Simulation summary

Calculations on Ba2CdAs2 (Cmc21) with r2SCAN yield a volume of 33 Å³ per atom. Measurements on it find a volume of 32.18 Å³/atom (150 K, diffraction).

Calculations on CsBi2F7 (P21) (no spin) with r2SCAN yield a ΔH<sub>f</sub> of -2.7 eV/atom.